Calculated properties

Within r2SCAN+rVV10, NbSn2Bi [C2/m] is found to have a volume of 25.8 Å³/atom. ZrSn2O4 [P4/mmm] was studied in HSE06, where its calculated band gap equals 2.66 eV. Within r2SCAN, CuNiF7 [C2/c] is found to have a density of 3.75 g/cm³, an energy above competing phases of 14 meV/atom and a cohesive energy of 3.23 eV/atom. Ba3IrO6 [I4/m] was studied in r2SCAN, where its density equals 7.06 g/cm³, its energy above competing phases equals -1 meV/atom and its cohesive energy equals 5.26 eV/atom. Within r2SCAN, MgGeO3 ilmenite is found to have a static permittivity of 10.2. When MgGeO3 (Pbca) is measured, the static permittivity is 6.8 (polycrystal, microwave dielectric measurement). Within r2SCAN, BaFeSn [Cmcm] is found to have an energy of formation of -0.47 eV/atom. Within r2SCAN+U, Cu3PdO4 [Pmmm] is found to have a density of 6.65 g/cm³, an energy above competing phases of 28 meV/atom and a states at Fermi level of 0.19 per eV per atom. Within r2SCAN, Na2CaLaV4O10F2 [Pm] is found to have an energy of formation of -2.94 eV/atom. Nb5Fe4Pd [C2/m] was studied in r2SCAN, where its energy of formation equals -0.05 eV/atom. Within r2SCAN+U, K2LiTi5O12 [P1] is found to have a volume of 13.2 Å³/atom. LaCo2AlO5 [P1] was studied in r2SCAN+U, where its volume equals 10.6 Å³/atom. Ti5Ru7Sb3 [R3m] was studied in r2SCAN (remark: the magnetic order is undecided), where its net moment equals 0.03 μB/atom. Within HSE06, InNbO2F2 [Pna21] is found to have a calculated band gap of 3.07 eV. Within r2SCANh, InVO4 [Pnma] is found to have a net moment of 0.00 μB/atom. Ni3Fe2TiO8 [P2] was studied in r2SCAN+U, where its density equals 5.18 g/cm³. Co3PdSb4 [P63/mmc] (double counting: fixed, kelvin: 600) was studied in PBEsol+DMFT at 600 K with a fixed double counting, where its magnetic ions' share of the states at the poorer edge of the gap by DMFT, taken as 0 if there is no gap or a wide band sets it equals 0.00 %. Within r2SCAN, BaSrCu2S3 [P21] is found to have a volume of 22.3 Å³/atom. Ag2CdGeTe4 [I-4] was studied in r2SCAN+rVV10, where its net moment equals 0.00 μB/atom. Within evGW0, Ca2LaYMg2Ta2O12 [P1] is found to have a calculated band gap of 7.17 eV. Within HSE06, HgZnSn2Sb4 [I-4] is found to have a calculated band gap of 0.00 eV. Ta3O4N [P21/m] was studied in r2SCAN, where its density equals 11.55 g/cm³, its energy above competing phases equals 73 meV/atom and its cohesive energy equals 7.45 eV/atom. Within r2SCAN, a (10-11)-oriented BaRu2O6 surface [P-31m] is found to have a surface energy of 0.75 J/m2. Mn7OF18 [P-1] was studied in r2SCAN+U+rVV10, where its volume equals 19.6 Å³/atom. AlTiS3 [I41/amd] was studied in r2SCAN+rVV10, where its energy of formation equals -1.40 eV/atom.